First-principles data

angelellite (Fe4As2O11) [P-1] by TM (remark: not the ground state) -> highest spin magnetic moment among all atomic sites 4.038 μB; vs observed: ordered moment 3.34 μB (for Fe, neutron powder diffraction)
RhCs<sub>4</sub>O<sub>4</sub> [No. 87], (100) facet, film thickness 4.3 Å by DFT-PBEsol (remark: not the ground state) -> highest spin magnetic moment among all atomic sites 1.328 μB
WVO<sub>5</sub> [No. 85] by DFT-HSE06 -> highest spin magnetic moment among all atomic sites 1.011 μB
Ca2RuAgO6 [R3] by MS-B86bl -> highest spin magnetic moment among all atomic sites 1.328 μB
Na3Sr3Sb2Bi, (10-10) film, about 14 Å thick (on the ordered crystal's own axes), with Eu for the outermost Sr by HISS -> highest spin magnetic moment among all atomic sites 6.998 μB
HNiOF [No. 160], point defect Pd<sub>Ni</sub>, 1/7 substitution by DFT-PBEsol -> highest spin magnetic moment among all atomic sites 1.584 μB
CeSeH [No. 194] by DFT (LDA) -> highest spin magnetic moment among all atomic sites 0.881 μB
Cs2MgCrH6 [P-3m1] by DFT-PBEsol -> highest spin magnetic moment among all atomic sites 1.913 μB
Ruddlesden-Popper SnBa<sub>2</sub>O<sub>4</sub> [No. 139], point defect Na<sub>Sn</sub>, 1/5 substitution by DFT-r2SCAN (remark: doubtful: differences from other cells or methods may come from unequal k-meshes, smearings or other settings) -> highest spin magnetic moment among all atomic sites 0.737 μB
alpha-MoNiO<sub>4</sub> by LDA+U -> highest spin magnetic moment among all atomic sites 1.757 μB; vs observed: ordered moment 1.62 μB (for Ni, 1.5 K, neutron powder diffraction)
epsilon-InSe, point defect Ag<sub>Se</sub> (site 1 of 2), 1/16 substitution by TASK -> highest spin magnetic moment among all atomic sites 0.059 μB
SnMnTl<sub>2</sub>Cl<sub>6</sub> [No. 148], (11-20) facet, film thickness 11.1 Å by DFT (LDA) (remark: not the ground state) -> highest spin magnetic moment among all atomic sites 4.676 μB